{"compound": "CsBiGeS₄", "space_group": "P2₁/c", "method": "PBE0", "mean atomic volume [Å^3/atom]": 30.5, "measured": "volume 28.72 Å³/atom (153 K, diffraction)"}
{"compound": "parascandolaite (KMgF₃)", "method": "rev-vdW-DF2", "remark": "without LO-TO splitting", "highest-frequency Γ mode without LO–TO splitting [cm^-1]": 458, "measured": "highest zone-centre phonon 457 cm⁻¹ (at room temperature, by far-infrared reflectivity, on a single crystal)"}
{"compound": "rocksalt YN", "system": "structure from r2SCAN relaxation", "method": "G₀W₀@r2SCAN, plus r2SCAN's shift by spin-orbit coupling", "calculated electronic band gap [eV]": 1.10, "measured": "band gap 1.5 eV"}
{"compound": "B1 GdN", "method": "HSE06", "local spin moment on Gd [μB]": 6.94, "measured": "GdN (Fm-3m): ordered moment 7 μB (film, 79.4 nm, for Gd, SQUID saturation magnetisation)"}
{"compound": "Rb₂CuCl₄", "space_group": "Cmce", "method": "optB86b-vdW", "cell parameter a [Å]": 15.687, "lattice parameter b [Å]": 7.019, "lattice constant c [Å]": 7.019, "measured": "a = 15.534, b = 7.197, c = 7.187 Å (diffraction, on the paper's own axes)"}
{"compound": "CoP₃ skutterudite", "method": "r2SCAN+rVV10", "orientation-averaged shear modulus G [GPa]": 132, "effective isotropic Young modulus Y [GPa]": 311, "isotropic Poisson ratio ν": 0.179, "elastic constant C11 [GPa]": 350, "elastic constant C12 [GPa]": 67.4, "elastic constant C13 [GPa]": 67.4}
{"compound": "columbite-type MgNb₂O₆", "method": "revPBE+D3", "cell parameter a [Å]": 14.216, "lattice parameter b [Å]": 5.733, "lattice constant c [Å]": 5.033, "measured": "a = 14.188, b = 5.7, c = 5.033 Å (diffraction, on the paper's own axes)"}
{"compound": "CuMnO₂", "space_group": "C2/m", "system": "lattice parameters and atomic positions from r2SCAN+U", "method": "B3LYP", "calculated electronic band gap [eV]": 2.39}